{"formula": "PbTe", "sg": "P63/mmc", "case": "-2% uniaxial strain along [0001]", "xc": "MACE-MPA-0 (machine-learned potential)", "mean atomic volume [A^3/atom]": 35.5, "measured": "unstrained PbTe (Fm-3m): volume = 33.36 Å³/atom (120 K, diffraction)"}
{"formula": "HfSn2GeO6", "sg": "R3, #146", "xc": "hybrid DFT (HSE06)", "theoretical E_gap [eV]": 2.87}
{"formula": "MnIn4CuSe8", "sg": "R3m, #160", "xc": "PET-OMat-S (machine-learned potential)", "lowest q = 0 optical phonon frequency ν_opt (minus sign if imaginary) [cm-1]": 37.44}
{"formula": "TlPtMnTi", "sg": "F-43m, #216", "xc": "hybrid DFT (HSE06)", "remark": "doubtful", "theoretical E_gap [eV]": 0.00}